β-brass (CuZn) (Pm-3m), biaxial ε_∥ = -1.2%, (110) plane by vdW-DF-cx -> near-Fermi-level density of states (DOS, window half-width ≈ 0.2 eV) 0.236 states/eV per atom, mean carrier speed at the Fermi energy 13.15 10⁵ m/s, E(ε) − E(0) 3.772 meV atom⁻¹, average in-plane stress (tensile positive) -4.109 GPa
cubic GaBi (Pm-3m) by GGA-PBE (remark: doubtful: it includes the strain energy of another functional's geometry) -> ΔH_f 0.14 eV atom⁻¹
cubic perovskite LaAlO3, uniaxial strain ε = +3% along [111] by HSE06@PBE -> calculated direct band gap 5.209 eV; vs experiment: unstrained LaAlO3 (R-3c): band gap 5.6 eV (single crystal, optical measurement)
Sb2SeTe2, sheet, +1.2% biaxial strain in its plane by GGA-PBE (remark: without LO-TO splitting) -> ω_max(Γ) 174 cm⁻¹
Sn2LaTaO6 (R-3) by HSE06@PBE -> calculated band gap E_g 3.73 eV
hexagonal Mo3Ru3Ge2Si (P-6) by DFT-LDA -> cell volume per atom 14.2 Å³ per atom
monoclinic Co3Ni2Si10 (C2/m) by GFN1-xTB (tight binding) -> cell volume per atom 14.1 Å³ per atom
orthorhombic ZrTiN (Cmmm), uniaxial strain ε = +2% along [010] by GGA-PBE -> largest N–ligand distance in the first coordination shell 2.287 angstrom, mean ε_trans -0.466 %
monoclinic Sn2Si4CGe5 (Cm), at a pressure of 6 GPa by MS2 -> calculated band gap E_g 0.00 eV
trigonal SrGeCO (P3m1) by GGA-PBEsol -> cell volume per atom 16.0 Å³ per atom
HfZr2N3 (P2/m) by SevenNet-0 (machine-learned potential) -> ΔH_f -1.74 eV atom⁻¹
monoclinic Sn4SSe2Te (Pm) by optB88-vdW -> directional harmonic mean hole mass ⟨1/m_h*⟩⁻¹ 0.656 m_0
trigonal CoCu9Al2 (P-3m1), at a pressure of 2.5 GPa by GGA-PBEsol -> unit cell dimension a 4.030 angstrom, unit-cell edge length c 9.849 angstrom, calculated density 8.208 g cm⁻³, mean nearest-neighbor separation 2.437 angstrom, average distance from the Co site to its 8 nearest neighbors 2.450 angstrom
hexagonal Ti3Co3Ge2Si (P-62m), biaxial ε_∥ = +0.5%, (0001) plane by DFT-LDA -> net spin moment 0.08 μB per atom
monoclinic Zn3CdSn2O8 (Pm), uniaxial strain ε = -2.4% along [001] by GGA-PBEsol -> directional harmonic mean hole mass ⟨1/m_h*⟩⁻¹ 1.350 m_0, E(ε) − E(0) 2.756 meV atom⁻¹, σ_uniaxial (tensile > 0) -3.037 GPa
hexagonal WS2 (P63/mmc), uniaxial strain ε = +1.2% along [11-20] by PBE+D3(BJ) (remark: doubtful) -> electron band mass 0.52 m_0